Calculated properties

Task: estimate the PBE0 result for Ge₂CO₆ (#21).
Answer: calculated smallest valence-to-conduction band gap at the same k-point 6.214 eV

Q: What does HSE06@PBE give for GeSi₃O₈ (#42)?
A: The calculated smallest valence-to-conduction band gap at the same k-point is 6.347 eV.

Q: What does GW (G0W0@PBE) give for Zn₂SeTe (#156)?
A: The calculated smallest valence-to-conduction band gap at the same k-point is 1.507 eV.
Measurements on ZnSe0.5Te0.5 (alloy, F-43m) find a band gap of 2.12 eV.

Q: What does HSE06@PBE give for Hf₃GeO₈ (#215) ((111) in-plane biaxial strain of +2%, no out-of-plane cell relaxation)?
A: The calculated smallest valence-to-conduction band gap at the same k-point is 6.040 eV.

Q: What does HSE06+D3(BJ) give for GaP (F-43m) (on the lattice of GaAs)?
A: The calculated smallest valence-to-conduction band gap at the same k-point is 1.440 eV.
In experiments on unstrained GaP (F-43m), the smallest direct gap is 2.78 eV (298 K, at zone centre).

Q: What does LAK give for Ba2SnPbO6 (P4/mmm) (-2% biaxial strain in the (100) plane)?
A: The calculated smallest valence-to-conduction band gap at the same k-point is 1.024 eV.

Task: estimate the GW (G0W0@LDA) result for B1 LiCl.
Answer: calculated smallest valence-to-conduction band gap at the same k-point 9.100 eV
In experiments on LiCl (Fm-3m), the band gap is 9.4 eV (NaCl structure).

Task: estimate the PBEsol result for SnSiO₄ (#5).
Answer: calculated smallest valence-to-conduction band gap at the same k-point 2.752 eV

Task: estimate the r2SCAN+D3(BJ) result for TiZrS₄ (#164) ((0001) in-plane biaxial strain of +2.4%, no out-of-plane cell relaxation).
Answer: calculated smallest valence-to-conduction band gap at the same k-point 0.517 eV

Task: estimate the HSE06@PBE result for Na₄AgCl₅ (#71).
Answer: calculated smallest valence-to-conduction band gap at the same k-point 4.561 eV

Task: estimate the r²SCAN result for Mg₂AsI (#160).
Answer: calculated smallest valence-to-conduction band gap at the same k-point 1.233 eV

Q: What does HSE06@PBE give for epsilon-InSe?
A: The calculated smallest valence-to-conduction band gap at the same k-point is 0.888 eV.
Measurements on it find a band gap of 1.31 eV (4 K, near-band-edge photoluminescence peak).